Simulation summary

Crystal & Symmetry & Functional & Average volume per atom [Å3/atom] & expt. \\
\hline
Ir5 Rh1 Si4 & C2/m, No. 12 & DFT-r2SCAN & 14 & - \\
Hg3Te2I2 & I213 & DFT-PBEsol & 35 & Hg3Te2I2 (C2/c): volume = 34.77 Å³/atom (diffraction) \\